First-principles data

Compound & Space group & Case & experiment & Functional & Result \\
\hline
Ag$_{2}$InGa$_{4}$ & C2/m, #12 & - & - & PET-MAD-S 1.6 (machine-learned potential) & bulk modulus B 61 GPa \\
fcc Pt & - & - & - & r²SCAN & electronic DOS in a window of about ±0.2 eV centered on the Fermi energy 1.766 states/eV per atom; average Fermi velocity 4.276 10⁵ m/s \\
Li$_{3}$N & P6/mmm, #191 & ε$_{biax}$ = -2% in the (0001) plane & unstrained Li3N (P6/mmm): volume 11.36 Å³/atom (diffraction) & LDA & volume per atom 10 Å^3/atom \\
Hf$_{3}$B$_{2}$N & P$\bar{3}$m1, #164 & -1.2% uniaxial deformation along [0001] & - & r²SCAN & volume per atom 13 Å^3/atom \\